Calculated properties

At the HISS level, K2Li2SeTe (P4mm) (+1.2% uniaxial strain along [110]) shows a volume per atom of 27.3 Å^3/atom.

According to PET-OMat-S (machine-learned potential), In$_{4}$AlN$_{5}$ (R3m) has a lowest Γ-point phonon frequency excluding acoustic modes (imaginary reported as negative) of 55.67 1/cm.

At the r2SCAN level, CuCNS (P6$_{3}$mc) (+3.6% shear, axes [0001] and [1$\bar{1}$00]) (remark: without LO-TO splitting) shows a highest optical phonon frequency at Γ of 2206 1/cm. When unstrained CuCNS (3-layer polytype, R3m) is measured, the highest zone-centre phonon is 2173 cm⁻¹ (powder, Raman).

According to PBEsol, RbKAg2Te2 (C2/m) has a volume per atom of 32.0 Å^3/atom.